Computed values

monoclinic magnesium cadmium tin oxide MgCdSn2O6 in Pm
functional: HSEsol
calculated band gap: 2.93 eV

hexagonal ScYCS in P-6m2
functional: PET-OMAD-S (machine-learned potential)
shear modulus (Hill average): 81.00 GPa
Young's modulus (Hill average): 196.7 GPa
elastic constant C11: 213.1 GPa
elastic constant C12: 63.81 GPa
elastic constant C13: 60.99 GPa
elastic constant C33: 236.2 GPa

orthorhombic TiCdAg2S2Te2 in Fmm2
functional: rev-vdW-DF2
remark: without LO-TO splitting
highest zone-center phonon frequency: 392 cm⁻¹

tetragonal Mg-Sc-Pt compound Mg2ScPt3 in P4/mmm
functional: vdW-DF-cx
formation energy: -0.98 eV per atom

cubic Ti-Au-Pd compound Ti6AuPd in Pm-3
functional: SCAN+rVV10
volume: 16.0 Å³ per atom

Ru2NiAl3 in P-3m1
functional: LDA
volume: 12.4 Å³ per atom

alpha-GeSe in Pnma, -0.5% biaxial strain in the (001) plane
functional: HSE
calculated smallest direct gap: 1.416 eV
expt.: unstrained GeSe (Pnma): smallest direct gap = 1.15 eV (single crystal, room-temperature absorption)

monoclinic tin platinum oxide SnPtO4 in P2/m
functional: MACE-MPA-0 (machine-learned potential)
remark: doubtful; without LO-TO splitting
highest zone-center phonon frequency: 695 cm⁻¹

cubic cadmium lanthanum oxide CdLa3O in Pm-3m, +2% [110] uniaxial strain, lateral dimensions fixed
functional: optB88-vdW
remark: doubtful
density of states within about 0.2 eV of the Fermi level: 0.698 states/eV per atom

rhombohedral GaS (gallium(II) sulfide) in R3m, ε_biax = -1.5% in the (0001) plane
functional: r2SCAN+D3(BJ)
strain normal to the (0001) plane: 0.831 %

tetragonal Ti-Rh-Pt compound Ti3RhPt2 in P4/mmm
functional: WC
formation energy: -0.87 eV per atom

Ba2LuSbO6 in Fm-3m
functional: r²SCAN
formation energy: -3.01 eV per atom